First-principles data

Crystal; Symmetry; experiment; Functional; Remark; Result
ZnTiSc₂C; P4/mmm; -; r2SCAN; -; "field gradient Vzz (Sc) -9.15 ×10²¹ V/m²; field gradient's asymmetry (Sc) 0.10; quadrupole coupling size (Sc) 48.6 MHz; highest NQR line (Sc) 10.4 MHz; field gradient Vzz (Ti) -15.7 ×10²¹ V/m²; field gradient's asymmetry (Ti) 0.00"
Ni₂LuB₂; C2/c; -; r2SCAN; -; "interband ε2 (0.5 eV) 60; interband ε2 (0.75 eV) 39; interband ε2 (1 eV) 35; interband ε2 (1.25 eV) 21; interband ε2 (1.5 eV) 22; interband ε2 (2 eV) 16"
Zr₂Sc; Cmcm; -; r2SCAN; -; "interband ε2 (3 eV) 15; interband ε2 (5 eV) 7.0"
Ba2Pt4AgGe3; P-4m2; -; r2SCAN; -; "colour CIELAB (L*) 77; colour CIELAB (a*) -5; colour CIELAB (b*) 9; colour CIELAB (C*) 11"
Ir₄LaGe₆; I4̄2m; -; r2SCAN; metallic, and in good metals electrons carry most of the heat; "bulk over shear modulus 2.39; longitudinal sound speed 4.75 km/s; transverse sound speed 2.46 km/s; mean sound speed 2.76 km/s; Debye temperature 312 K; minimum lattice thermal conductivity 0.78 W/(m K)"
V₃SnO₈; Cm; -; r²SCAN+U; -; "gap slope with pressure -13.6 meV/GPa; computed gap slope with log volume 2.23 eV; log moment slope with log volume 0.44; hydrostatic bulk modulus 164 GPa"
orthorhombic RuSrO₃; -; saturation moment per atom = 0.28 μB (orthorhombic distorted perovskite (GdFeO3 type), high-field magnetization); r2SCAN; -; magnetic moment 0.4 μB per atom
ZnTlLiS₂; I4̄m2; -; HSE06; -; computed band gap 2.6 eV
MnTeS₂; P2/m; -; r²SCAN+rVV10; -; "electrons per atom (filled shells, S 3p) 4.6; band centre from the Fermi level (filled shells, S 3p) -3.63 eV"
GaBa₂Se₄; P2₁/c; -; r²SCAN+rVV10; -; "mean Bader charge (Ba) 1.46 e; mean Bader charge (Ga) 1.07 e; mean Bader charge (Se) -1.00 e"
RhTaB₂; Pnma; -; r2SCAN; -; "nearest neighbours (B–B) 1.81 Å; nearest neighbours (Rh–B) 2.12 Å; nearest neighbours (Ta–B) 2.39 Å"
Rh₅Sr₂Si₄; Fmmm; -; r2SCAN; -; "interband ε2 (0.5 eV) 44; interband ε2 (0.75 eV) 27; interband ε2 (1 eV) 19; interband ε2 (1.25 eV) 20; interband ε2 (1.5 eV) 15; interband ε2 (2 eV) 11"